Simulation summary

Within WC, KLiTe (P4/nmm) (+1.5% biaxial strain in the (001) plane) is found to have a calculated smallest direct gap of 2.465 eV.
Sr₂SbNbO₆ (No. 25) was studied in HSE06@PBE, where its calculated smallest direct gap equals 2.327 eV.
CdZnS₂ (No. 160) (-0.8% uniaxial strain along [0001]) was studied in PBE, where its calculated smallest direct gap equals 1.349 eV.
NbFeSb half-Heusler was studied in GW (G0W0 from PBE), where its calculated smallest direct gap equals 0.752 eV.
Within PBE0@PBE, β-Si₃N₄ (No. 176) is found to have a calculated smallest direct gap of 6.749 eV. As measured, Si3N4 (γ, spinel, Fd-3m) has a band gap of 5.05 eV.
Within PBE0@PBE, BiSbSeTe2 (R3m) (+2.4% biaxial strain in the (0001) plane) (remark: doubtful: the step to a band edge, which was taken from another method's bands, may not hold here) is found to have a calculated smallest direct gap of 0.288 eV.
Within PBEsol+U, SrCaTi2O6 (Cmmm) (-2% biaxial strain in the (001) plane) is found to have a calculated smallest direct gap of 2.538 eV.
Within GW (G0W0 from PBE), zinc-blende GaP (F-43m) is found to have a calculated smallest direct gap of 2.435 eV. In experiments on GaP (F-43m), the smallest direct gap is 2.74 eV.
Within r2SCAN, Ba₂TiPbO₆ (No. 38) (+1.5% biaxial strain in the (001) plane, other dimensions held) is found to have a calculated smallest direct gap of 1.264 eV.
Within PBE, GeSnO₄ (No. 14) is found to have a calculated smallest direct gap of 0.734 eV.
Within HSE06, YSc5N6 (P-3m1) is found to have a calculated smallest direct gap of 1.878 eV.
Within PBEsol0, HfTiO₄ (No. 7) is found to have a calculated smallest direct gap of 5.223 eV.
Within HSE06, Ga₃Sc₂AlPN₅ (No. 143) is found to have a calculated smallest direct gap of 3.453 eV.
Zr₃TiO₈ (No. 221) was studied in r²SCAN+D3(BJ), where its calculated smallest direct gap equals 2.064 eV.
Within LDA, an isolated sheet of BiSb₃Te₆ (+3% biaxial strain in its plane) is found to have a calculated smallest direct gap of 0.866 eV.
Within PBE0, berthierite (FeSb₂S₄) (remark: doubtful) is found to have a calculated smallest direct gap of 2.633 eV.
Within GW (G0W0 from PBE), Be4Se3S (P-43m) is found to have a calculated smallest direct gap of 3.683 eV.
Within HSE06+D3(BJ)-ATM, Zr₂N₂O (No. 11) (started as P-1) is found to have a calculated smallest direct gap of 2.530 eV.
ZrGeO₄ (No. 31) (+1.5% biaxial strain in the (100) plane) was studied in LDA, where its calculated smallest direct gap equals 1.779 eV.
Cs₂AgBiBr₆ double perovskite was studied in PBEsol, where its calculated smallest direct gap equals 2.199 eV. In the lab, Cs2AgBiBr6 (Fm-3m) shows a smallest direct gap of 2.5 eV (film, optical absorption).
Within HSE06, ScGa₃C₃ (No. 194) (on the lattice of ScAl3C3) is found to have a calculated smallest direct gap of 2.534 eV.
Within HSEsol, ScInN₂ (No. 12) (+1.5% shear strain between [001] and [010]) is found to have a calculated smallest direct gap of 2.532 eV.
GeSnO₂ (No. 99) was studied in PBE0@PBE, where its calculated smallest direct gap equals 3.445 eV.
An isolated sheet of AlP was studied in PBEsol, where its calculated smallest direct gap equals 2.545 eV.
Within PBE0, Pb2TiSnO6 (Fm-3m) (+2% uniaxial strain along [110]) is found to have a calculated smallest direct gap of 4.791 eV.
TiSiO₄ (No. 31) was studied in SCAN, where its calculated smallest direct gap equals 2.001 eV.
Within PBE, high quartz (SiO₂) (+3% shear strain between [11-20] and [1-100]) is found to have a calculated smallest direct gap of 5.731 eV. Experimentally, unstrained SiO2 (P42/mnm) has an optical gap of 8.75 eV (single crystal, 290 K, optical absorption threshold).
KScSn₂O₆ (No. 38) was studied in r2SCAN, where its calculated smallest direct gap equals 2.922 eV.
Within r2SCAN, YN (No. 225) (on the lattice of InN) is found to have a calculated smallest direct gap of 0.536 eV. Experimentally, unstrained YN (Fm-3m) has a smallest direct gap of 1.45 eV (powder, optical absorption edge).
Within LDA, Sn₂GeSiO₈ (No. 65) is found to have a calculated smallest direct gap of 1.157 eV.
Within PBEsol, ZrTiO4 (Cmmm) is found to have a calculated smallest direct gap of 2.252 eV. When ZrTiO4 (alloy, Pbcn) is measured, the band gap is 3.65 eV (diffuse reflectance at room temperature).
Y₂InN₃ (No. 164) (-2% uniaxial strain along [0001]) was studied in HSE06@PBE, where its calculated smallest direct gap equals 2.000 eV.